Simulation summary

Crystal; Symmetry; Case; expt.; Theory; Remark; Result
NiAs-type nickel bismuthide; -; -1% uniaxial strain along [0001]; -; GGA-PBEsol; without LO-TO splitting; highest-frequency Γ mode without LO–TO splitting 231 1/cm
Mo3Ni2Si10; No. 139; on the lattice of Co3Ni2Si10; -; LAK; -; near-Fermi-level density of states (DOS, window half-width ≈ 0.4 eV) 0.495 states/eV per atom
CdHg5S3Te3; No. 156; -; -; PET-OMAD-S (machine-learned potential); -; compression modulus 46 GPa
KNiTlF6; No. 74; -; -; PBE+U; -; "unit-cell parameter a 7.560 Å; lattice parameter b 8.019 Å; lattice parameter c 10.74 Å"
Mg2CdZnO4; No. 123; -; -; SevenNet-l3i5 (machine-learned potential); -; atomic volume 11 A^3/atom
GaAlN2; No. 31; -; -; GGA-PBE; -; "Voigt–Reuss–Hill shear modulus 111.8 GPa; E_VRH 278.8 GPa; Poisson's ratio ν_H in the Hill approximation 0.246; Vickers hardness predicted by an empirical model 16.88 GPa; longitudinal sound speed in the polycrystalline material 8.477 km s⁻¹"
Cd3HgTe4; No. 6; -; Cd0.75Hg0.25Te (alloy, F-43m): optical gap 1.03 eV (film, electrodeposited, annealed at 300 C, optical absorption); B3LYP; -; calculated bandgap energy 1.2 eV
gallium(III) antimonide; -; on the lattice of GaBi; unstrained GaSb (F-43m): longitudinal speed of sound 4.3 km/s, transverse speed of sound 2.52 km/s, Debye temperature 266 K; PET-OMAD-S (machine-learned potential); -; "longitudinal sound speed in the polycrystalline material 3.532 km s⁻¹; transverse sound velocity v_t of the polycrystalline aggregate 2.214 km s⁻¹; elastic-constant Debye temperature T_D 229.5 K"
MoCo2Al; Fm-3m; -; -; EAM (force field); -; "Voigt–Reuss–Hill shear modulus 34.34 GPa; E_VRH 95.10 GPa; elastic constant C11 153.2 GPa; elastic constant C12 129.4 GPa; elastic constant C44 67.24 GPa; Poisson's ratio ν_H in the Hill approximation 0.385"
Mg2ZrTiS6; R3; -3% uniaxial strain along [11-20]; -; GGA-PBE; -; atomic volume 20 A^3/atom
magnesium aluminium oxide; No. 74; -; -; PBE0@PBE; -; calculated bandgap energy 7.1 eV
SnGe3S2Se2; No. 44; -; -; GGA-PBE; -; "unit-cell parameter a 5.692 Å; lattice parameter b 5.738 Å; lattice parameter c 11.79 Å; D_calc 4.819 g/cm3; average nearest-neighbor distance 2.564 Å; shortest S nearest-neighbour distance 2.412 Å"
ilmenite-type MnCoO3; -; -; -; SevenNet-0 (machine-learned potential); -; "Voigt–Reuss–Hill shear modulus 47.39 GPa; E_VRH 127.0 GPa; elastic constant C11 206.1 GPa; elastic constant C12 104.1 GPa; elastic constant C13 89.31 GPa; elastic constant C33 208.1 GPa"
MoSSe; No. 187; -; -; SevenNet-0+D3(BJ) (machine-learned potential); -; atomic volume 19 A^3/atom
beta′-AuZn; -; -; C44 66.6 GPa (single crystal, 0 K, resonant ultrasound spectroscopy); GGA-PBE; -; "elastic constant C44 45.87 GPa; Poisson's ratio ν_H in the Hill approximation 0.426"
Ti2Ni2AlSb; No. 160; +1.6% biaxial strain in the (0001) plane; -; PET-OMat-S (machine-learned potential); -; "strain energy per atom 5.937 meV/atom; average in-plane stress (tensile positive) 3.598 GPa"
Zr2S2SeTe; No. 156; -; -; PET-OMat-S (machine-learned potential); doubtful: it includes the strain energy of another functional's geometry; heat of formation -1.3 eV atom⁻¹
LaBi3O8; No. 8; +4.5% biaxial strain in the (100) plane, other dimensions held; -; vdW-DF2; -; calculated minimum direct energy gap 0.975 eV
CaSrTi2O6; P4/mmm; -; -; GGA-PBEsol; -; conduction-band effective mass 0.52 m₀
Pd2HgAg; No. 12; +2% biaxial strain in the (010) plane, other dimensions held; -; r²SCAN; -; "density of states at the Fermi energy 0.459 states/eV per atom; strain energy per atom 11.83 meV/atom; average in-plane stress (tensile positive) 5.404 GPa"
LuAgSSe; I41md; -; -; HSE06@PBE; -; calculated bandgap energy 1.7 eV
InGa3Sb3As; No. 156; -; -; GGA-PBEsol; -; "Voigt–Reuss–Hill shear modulus 26.75 GPa; E_VRH 68.22 GPa; elastic constant C11 86.58 GPa; elastic constant C12 35.29 GPa; elastic constant C13 24.90 GPa; elastic constant C33 112.5 GPa"
KH2PO3S; No. 8; +1% biaxial strain in the (010) plane; -; GGA-PBEsol; -; calculated minimum direct energy gap 4.644 eV
cesium manganese triiodide; No. 194; -; volume 40.42 Å³/atom (diffraction); MACE-MPA-0 (machine-learned potential); -; atomic volume 43 A^3/atom